Within r2SCAN+rVV10, Na3AlAs2 (space group Ibam) is found to have a volume per atom of 23.6 A^3/atom. Hf2Ag (space group I4/mmm) was studied in PBEsol, where its volume per atom equals 19.9 A^3/atom. Sc5Sb4Te (space group Immm) was studied in r2SCAN+rVV10, where its volume per atom equals 25.1 A^3/atom. Within r²SCAN, Mn12Ge5 (space group C2/m) is found to have a volume per atom of 14.7 A^3/atom. ε1-Cu3Ge was studied in r²SCAN, where its volume per atom equals 12.3 A^3/atom. CdZnGe2Sb4 (space group I-4) was studied in r2SCAN+rVV10, where its volume per atom equals 29.6 A^3/atom. YFe2GaC (space group Cmcm) was studied in PBEsol, where its volume per atom equals 13.6 A^3/atom. Within r²SCAN, NiGa7(BF4)8 (space group P1) is found to have a volume per atom of 14.7 A^3/atom. Within r2SCAN+rVV10, V3SiC (space group Cmcm) is found to have a volume per atom of 11.4 A^3/atom. Ca3InP3 (space group Pnma) was studied in r2SCAN+rVV10, where its volume per atom equals 23.8 A^3/atom. In experiments on MgAl2O4 (Fd-3m), the volume is 9.42 Å³/atom (diffraction). Within r²SCAN, MgAl2O4 (space group P2_1/c) is found to have a volume per atom of 11.7 A^3/atom. Sr24TaNb15O64 (space group R3m) was studied in r²SCAN, where its volume per atom equals 15.7 A^3/atom.